Calculations on trigonal Se in P3221 (-3.6% biaxial strain in the (0001) plane) with MACE-MPA-0+D3(BJ) (machine-learned potential) (remark: doubtful: it relaxed to a cell whose proportions differ from the given one's by over 8%) yield a cell volume per atom of 27.5 Å³/atom. Experimentally, unstrained Se (P3221) has a volume of 27.10 Å³/atom (diffraction).

Calculations on monoclinic InSe in No. 12 with rev-vdW-DF2 yield an effective mass of electrons of 0.21 mₑ. Measurements on InSe (phase not stated) find an electron mass of 0.143 m_e.

Calculations on ordered In0.5Ga1.5O3 in No. 8 with DFT-PBE yield an a-axis length of 12.55 Å, a lattice parameter b of 3.159 Å, a c-axis length of 6.134 Å, a mass density of 5.923 g/cm3, a mean nearest-neighbor separation of 1.930 Å and an angle between the a and c axes of the conventional cell of 104.5 degrees.

Calculations on TeSe2 in No. 96 (ε_biax = +2% in the (110) plane, all other strains zero) with DFT-PBEsol yield a m_h* (harmonic average over directions) of 0.493 mₑ.

With DFT-PBEsol, we obtain for B3AsSb2 in No. 119 a cell volume per atom of 16.5 Å³/atom.

Calculations on rhombohedral GeTe ([0001] axis strained uniaxially by -1.2%) with RPBE (remark: without LO-TO splitting) yield a highest-frequency Γ mode without LO–TO splitting of 144 cm^-1. In experiments on unstrained GeTe (rhombohedral, R3m), the highest zone-centre phonon is 123 cm⁻¹ (A1 mode, Raman).

Calculations on spinel Y2MgSe4 with MACE-MPA-0 (machine-learned potential) yield a heat of formation of -1.72 eV/atom.

Calculations on HfTaNb2N4 in P2/m with DFT-r2SCAN yield an electronic density of states near the Fermi level (within about 0.2 eV) of 0.366 states/eV per atom.

With SevenNet-0 (machine-learned potential), we obtain for LiAuF6 in No. 148 (+1.6% equibiaxial strain in (0001)) (remark: without LO-TO splitting) a highest-frequency Γ mode without LO–TO splitting of 572 cm^-1.

With WC, we obtain for Cs5RbBr6 in P2/m an effective mass of electrons of 0.30 mₑ.

With DFT-PBE, we obtain for a 2D sheet of InTaS2Se2 (remark: doubtful) an E_vac − E_VBM of 5.64 eV.

With HSEsol, we obtain for BiSb3Se4Te2 in No. 6 (-3% equibiaxial strain in (001)) (remark: doubtful: the step to a band edge, which was taken from another method's bands, may not hold here) a calculated bandgap of 0.48 eV.

With DFT-PBEsol, we obtain for Ti4Ta4CN7 in Amm2 a heat of formation of -1.43 eV/atom.

Calculations on ordered GaP0.75As0.25 in No. 8 ([010] axis strained uniaxially by +3%) with DFT-PBE yield a cell volume per atom of 21.9 Å³/atom.

Calculations on BaSnO2F2 in No. 160 with DFT-PBE yield a calculated lowest direct band-gap energy E_dir of 2.141 eV.

With DFT-PBEsol, we obtain for W2TeS6O3 in No. 65 an electronic density of states near the Fermi level (within about 0.4 eV) of 0.461 states/eV per atom.

With HSEsol, we obtain for Al2CO in P-6m2 a calculated bandgap of 2.77 eV.

With DFT-r2SCAN, we obtain for ordered CdS0.5Te0.5 in No. 8 an a-axis length of 28.81 Å, a lattice parameter b of 4.400 Å, a c-axis length of 7.603 Å, a mass density of 5.318 g/cm3, a mean nearest-neighbor separation of 2.621 Å and an angle between the a and c axes of the conventional cell of 94.76 degrees.

With DFT-r2SCAN, we obtain for Zr3Ge3Si6N16 in No. 1 a mass density of 4.235 g/cm3, a mean nearest-neighbor separation of 1.770 Å, an a-axis length of 6.072 Å, a lattice parameter b of 8.068 Å, a c-axis length of 8.140 Å and a ⟨d⟩ from the Zr site to its 4 NNs of 2.046 Å.

With DFT-PBE, we obtain for ordered In0.25Ga0.75P in No. 38 (at the lattice parameters of InGa3As4) a softest optical mode frequency at q = 0 (negative if unstable) of 67.87 cm^-1.

With SCAN, we obtain for WTeCrMoSe12 in No. 75 an electronic density of states near the Fermi level (within about 0.4 eV) of 0.204 states/eV per atom.

Calculations on NiCu in C2/m (+1.2% uniaxial strain along [010]) with CHGNet 0.3.0 (machine-learned potential) yield a cell volume per atom of 11.2 Å³/atom.

Calculations on Au8S in F-43m with DFT-PBEsol yield a heat of formation of 0.34 eV/atom.

Calculations on ordered Mo0.5W0.5S2 in No. 187 with optB88-vdW yield a softest optical mode frequency at q = 0 (negative if unstable) of 28.60 cm^-1.